DFT results

vanadyl molybdate (VMoO$_5$) in P4/n | PBEsol | volume: 13.7 Å³ per atom [expt.: volume 13.30 Å³/atom (diffraction)]
CsIO3 in R3m | PBEsol | lattice constant a: 6.519 Å | lattice constant c: 8.016 Å [expt.: a = 6.605, c = 8.087 Å (296 K, diffraction)]
Cs3Bi2Br9 in P-3m1 | vdW-DF-cx | lattice constant a: 7.921 Å | lattice constant c: 9.819 Å [expt.: a = 7.967, c = 9.842 Å (layered vacancy-ordered perovskite, 300 K, powder XRD)]
α-tin | BLYP | bulk modulus: 28 GPa [expt.: bulk modulus 42.5 GPa (semiconducting form)]